{"compound": "tetragonal Na2 O7 P2 Zn1", "space_group": "P42/mnm", "method": "r2SCAN shifted to the HSE06 gap", "n_o(589 nm)": 1.56, "RI at 589 nm (along c)": 1.57}
{"compound": "monoclinic K3 O9 Pu2 Sr1", "space_group": "Cm", "method": "r2SCAN shifted to the HSE06 gap", "n(589 nm) at 32° from the a axis": 2.12, "index of refraction along b at a wavelength of 589 nm": 2.19, "refractive index at 589 nm at 32° to the c axis": 2.20}
{"compound": "monoclinic S3 Sb2", "space_group": "C2/m", "expt.": "S3 Sb2 (amorphous): refractive index = 3.148 (at 633 nm, ellipsometry)", "method": "r2SCAN+rVV10 shifted to the HSE06 gap", "refractive index at 589 nm nearly normal to the bc plane": 3.25, "refractive index at 589 nm at 3° to the c axis": 3.74, "index of refraction along b at a wavelength of 589 nm": 3.81}
{"compound": "TlW(PO4)2", "space_group": "P-1", "method": "r2SCAN+U shifted to the HSE06 gap", "refractive index for 589 nm light polarised at an angle of 42° to the b-axis": 1.81, "refractive index at 589 nm at 46° to the c axis": 2.00, "n(589 nm) at 46° from the a axis": 2.04}
{"compound": "monoclinic Ge1 O5 Pb3", "space_group": "P21", "method": "r2SCAN shifted to the HSE06 gap", "refractive index at 589 nm at 27° to the c axis": 2.26, "index of refraction along b at a wavelength of 589 nm": 2.33, "n(589 nm) at 30° from the a axis": 2.34}
{"compound": "triclinic Ge1 O2", "space_group": "P1", "method": "r2SCAN shifted to the HSE06 gap", "refractive index for 589 nm light polarised at an angle of 24° to the b-axis": 1.59, "n(589 nm) at 21° from the a axis": 1.60, "refractive index at 589 nm at 49° to the c axis": 1.61}
{"compound": "monoclinic Cd1 I1 O4 Re1", "space_group": "C2/m", "method": "r2SCAN shifted to the HSE06 gap", "index of refraction along b at a wavelength of 589 nm": 1.93, "n(589 nm) at 60° from the a axis": 2.01, "refractive index at 589 nm at 30° to the c axis": 2.05}
{"compound": "triclinic Ba2 Mo1 N3", "space_group": "P-1", "method": "r2SCAN shifted to the HSE06 gap", "n(589 nm) at 28° from the a axis": 2.70, "refractive index for 589 nm light polarised at an angle of 44° to the b-axis": 2.87, "refractive index at 589 nm at 46° to the c axis": 3.11}
{"compound": "tetragonal Ca3 Fe2 O12 Si1 Zr2", "space_group": "I41/acd", "method": "r2SCAN+U shifted to the HSE06 gap", "n_o(589 nm)": 1.96, "RI at 589 nm (along c)": 1.95}
{"compound": "tetragonal Ca1 F4 Zn1", "space_group": "I41/amd", "expt.": "Ca1 F4 Zn1 (I41/a): refractive index = 1.465 (at 589 nm, in the basal plane), refractive index = 1.455 (at 589 nm, along c)", "method": "r2SCAN shifted to the HSE06 gap", "n_o(589 nm)": 1.42, "RI at 589 nm (along c)": 1.45}
{"compound": "rhombohedral Ga1 S1", "space_group": "R-3m", "expt.": "Ga1 S1 (P63/mmc): refractive index = 2.715 (at 633 nm); Ga1 S1 (beta, hexagonal layered, P63/mmc): refractive index = 2.65 (single crystal, at 1000 nm, in the basal plane, 300 K, optical transmission and reflection)", "method": "r2SCAN+rVV10 shifted to the HSE06 gap", "n_o(589 nm)": 2.61, "RI at 589 nm (along c)": 2.63}
{"compound": "HgGaCl4", "space_group": "P-1", "method": "r2SCAN+rVV10 shifted to the HSE06 gap", "index of refraction at 589 nm for light polarized almost perpendicular to the ac-plane": 1.86, "n(589 nm) at 35° from the a axis": 1.89, "refractive index at 589 nm at 19° to the c axis": 2.13}
{"compound": "PtSeS", "space_group": "P21/m", "method": "r2SCAN+rVV10 shifted to the HSE06 gap", "refractive index n along [100] at λ = 589 nm": 3.64, "index of refraction along b at a wavelength of 589 nm": 5.72, "RI at 589 nm (along c)": 5.86}
{"compound": "orthorhombic Ca1 Cu1 F4", "space_group": "Pnc2", "method": "r2SCAN shifted to the HSE06 gap", "refractive index n along [100] at λ = 589 nm": 1.52, "index of refraction along b at a wavelength of 589 nm": 1.52, "RI at 589 nm (along c)": 1.50}
{"compound": "rhombohedral Cs1 Ir1 Te2", "space_group": "R3m", "method": "r2SCAN+rVV10 shifted to the HSE06 gap", "n_o(589 nm)": 5.07, "RI at 589 nm (along c)": 3.40}
{"compound": "trigonal F6 K1 Rb1 Tc1", "space_group": "P-31c", "method": "r2SCAN shifted to the HSE06 gap", "n_o(589 nm)": 1.50, "RI at 589 nm (along c)": 1.49}
{"compound": "RbHgF2", "space_group": "Pm", "method": "r2SCAN shifted to the HSE06 gap", "refractive index at 589 nm at 32° to the c axis": 1.64, "index of refraction along b at a wavelength of 589 nm": 1.69, "n(589 nm) at 47° from the a axis": 1.89}
{"compound": "monoclinic Mg2 S6 Tl3 U1", "space_group": "C2/m", "method": "r2SCAN shifted to the HSE06 gap", "index of refraction along b at a wavelength of 589 nm": 2.80, "refractive index n along [100] at λ = 589 nm": 2.80, "refractive index at 589 nm normal to the ab plane": 2.99}
{"compound": "C20H12Cl4N2O2", "space_group": "P-1", "method": "r2SCAN+rVV10 shifted to the HSE06 gap", "n(589 nm) at 23° from the a axis": 1.59, "refractive index for 589 nm light polarised at an angle of 24° to the b-axis": 1.94, "refractive index at 589 nm at 44° to the c axis": 2.15}
{"compound": "triclinic C9H14Br2O2", "space_group": "P-1", "method": "r2SCAN+rVV10 shifted to the HSE06 gap", "refractive index at 589 nm at 40° to the c axis": 1.63, "n(589 nm) at 37° from the a axis": 1.70, "refractive index for 589 nm light polarised at an angle of 31° to the b-axis": 1.71}
{"compound": "brownmillerite Sr2MnAlO5", "method": "r2SCAN+U shifted to the HSE06 gap", "refractive index n along [100] at λ = 589 nm": 1.82, "index of refraction along b at a wavelength of 589 nm": 2.04, "RI at 589 nm (along c)": 2.00}
{"compound": "monoclinic Bi2 Se3", "space_group": "C2/m", "method": "r2SCAN shifted to the HSE06 gap+SOC", "n(589 nm) at 41° from the a axis": 4.24, "index of refraction along b at a wavelength of 589 nm": 4.85, "refractive index at 589 nm at 47° to the c axis": 4.67}
{"compound": "monoclinic Ge2 Ni1 O6 Zn1", "space_group": "P21/c", "method": "r2SCAN+U shifted to the HSE06 gap", "refractive index at 589 nm at 33° to the c axis": 1.87, "index of refraction along b at a wavelength of 589 nm": 1.89, "n(589 nm) at 20° from the a axis": 1.90}
{"compound": "triclinic Ag1 Cr1 F6", "space_group": "P-1", "method": "r2SCAN+U shifted to the HSE06 gap", "refractive index for 589 nm light polarised at an angle of 54° to the b-axis": 1.98, "refractive index at 589 nm at 39° to the c axis": 2.11, "n(589 nm) at 50° from the a axis": 2.27}
{"compound": "orthorhombic Ba1 Ca1 N3 Ta1", "space_group": "Cmcm", "method": "r2SCAN shifted to the HSE06 gap", "refractive index n along [100] at λ = 589 nm": 2.59, "index of refraction along b at a wavelength of 589 nm": 2.64, "RI at 589 nm (along c)": 2.74}
{"compound": "BaUHfS6", "space_group": "P-31c", "method": "r2SCAN shifted to the HSE06 gap+SOC", "n_o(589 nm)": 2.93, "RI at 589 nm (along c)": 2.63}
{"compound": "hexagonal Cu1 La3 S7 Sn1", "space_group": "P63", "method": "r2SCAN shifted to the HSE06 gap", "n_o(589 nm)": 2.72, "RI at 589 nm (along c)": 2.63}
{"compound": "CIPS (CuInP2S6)", "method": "r2SCAN+rVV10 shifted to the HSE06 gap", "refractive index at 589 nm normal to the ab plane": 2.40, "index of refraction along b at a wavelength of 589 nm": 2.83, "refractive index n along [100] at λ = 589 nm": 2.84}
{"compound": "monoclinic Ag3 As1 Se3", "space_group": "C2/c", "method": "r2SCAN shifted to the HSE06 gap", "n(589 nm) nearly ⊥ ab": 3.18, "n(589 nm) at 6° from the a axis": 3.61, "index of refraction along b at a wavelength of 589 nm": 3.81}
{"compound": "SrHfF6", "space_group": "Cmme", "method": "r2SCAN shifted to the HSE06 gap", "refractive index n along [100] at λ = 589 nm": 1.52, "index of refraction along b at a wavelength of 589 nm": 1.54, "RI at 589 nm (along c)": 1.53}
{"compound": "raspite (PbWO4)", "space_group": "P21/c", "expt.": "refractive index = 2.27 (raspite, at 589 nm)", "method": "r2SCAN shifted to the HSE06 gap", "index of refraction along b at a wavelength of 589 nm": 2.24, "refractive index at 589 nm at 53° to the c axis": 2.27, "n(589 nm) at 35° from the a axis": 2.34}
{"compound": "tetragonal At4 Te1 Tl2", "space_group": "I4/mmm", "method": "r2SCAN shifted to the HSE06 gap+SOC", "n_o(589 nm)": 4.45, "RI at 589 nm (along c)": 2.84}